| Crystal | Symmetry | Case | Functional | Remark | Result | measured |
|---|---|---|---|---|---|---|
| BiRhO2S | P4mm | - | PBE | - | calculated density 7.583 g/cm3; average nearest-neighbor distance ⟨dNN⟩ 2.160 Å; length of lattice vector a 3.976 Å; c 5.208 Å; avg. NN distance at the Rh site (5 neighbors) 2.082 Å | - |
| VW2CN2 | Cm, #8 | - | PBEsol | - | electronic DOS in a window of about ±0.2 eV centered on the Fermi energy 0.339 states/eV per atom | - |
| Pd6GeSi2 | P-6, #174 | +3% biaxial strain parallel to (0001) | PBE | - | strain component in the direction normal to (0001) -5.066 % | - |
| Cu3Al | Pmmn | -3% biaxial strain in the (001) plane, other dimensions held | rSCAN | - | electronic DOS in a window of about ±0.2 eV centered on the Fermi energy 0.280 states/eV per atom | - |
| CuInP2Se6 | P-31c | +1.5% biaxial strain in the (0001) plane | PBE+D3(BJ) | - | volume 23.2 Å^3/atom | - |
| strontium calcium zirconium oxide (SrCaZr2O6) | P4/mmm, #123 | - | rigid-ion Morse (force field) | - | C44 65.51 GPa | - |
| monoclinic gallium(III) oxide | - | [010] axis strained uniaxially by +2% | PBE | - | E_strain 3.100 meV atom⁻¹; uniaxial stress σ (positive in tension) 4.628 GPa | - |
| Tl2BiAsSnS6 | P3, #143 | - | MACE-MPA-0 (machine-learned potential) | - | incompressibility 24 GPa | - |
| rubidium hexaiodostannate | Fm-3m, #225 | -1.2% biaxial strain parallel to (001) | PBE | - | E_strain 0.464 meV atom⁻¹; mean in-plane stress (negative in compression) -0.132 GPa | - |
| IrAsI | - | freestanding sheet, +3% in-plane biaxial strain | LDA | doubtful | vacuum work function 4.39 eV | - |
| BiNbC2 | P63mc | - | PBE+D3(BJ) | - | calculated minimum vertical band gap 0.966 eV | - |
| intermetallic Ni2WSn | Fm-3m, #225 | - | SevenNet-l3i5 (machine-learned potential) | - | minimum optical phonon frequency ω_min at the Γ point (imaginary modes negative) 105.0 cm⁻¹ | - |
| Al4GaP4Sb | Cm, #8 | -1.5% biaxial strain parallel to (001) | PBE | - | calculated VBM–CBM gap 0.52 eV | - |
| tantalum niobium nitride (TaNbN2) | P-6m2, #187 | - | PET-MAD-S 1.6 (machine-learned potential) | - | formation energy per atom -1.31 eV per atom | - |
| zinc tin oxide (ZnSnO2) | P4mm, #99 | - | vdW-DF2 | - | incompressibility 48 GPa | - |
| B2 IrZr | - | - | revPBE | - | volume 18.1 Å^3/atom | volume 18.26 Å³/atom (diffraction) |
| Zn2SnGeN4 | Pc, #7 | - | PBEsol | - | incompressibility 161 GPa | - |
| zincblende tungsten carbide | - | - | revPBE | - | DOS at EF 0.498 states/eV per atom; Fermi velocity averaged over the Fermi surface 4.604 10⁵ m/s | - |
| Sn2S2SeTe | P3m1 | P3m1 order with 10% unlike pairs | PBE+D3(BJ) | - | volume 25.1 Å^3/atom | - |
| Na4SSe | P4/mmm, #123 | -1% biaxial strain parallel to (001) | r²SCAN+D3(BJ) | - | minimum optical phonon frequency ω_min at the Γ point (imaginary modes negative) 125.1 cm⁻¹ | - |
| sodium indium cobalt oxide (Na3In2CoO6) | C2/m, #12 | - | HSE03 | - | calculated VBM–CBM gap 3.89 eV | - |
| rocksalt lithium bromide | - | - | HSE06@PBE | - | calculated VBM–CBM gap 6.02 eV | optical gap 7.2 eV (lowest absorption peak) |
| γ-titanium monohydride | P4_2/mmc, #131 | +1.2% biaxial strain parallel to (001) | PBEsol | without LO-TO splitting | highest Γ-point phonon frequency 1441 cm⁻¹ | - |
| PtNi3SiGe3 | Pm | -0.8% biaxial strain in the (001) plane | PBE | - | calculated VBM–CBM gap 0.00 eV | - |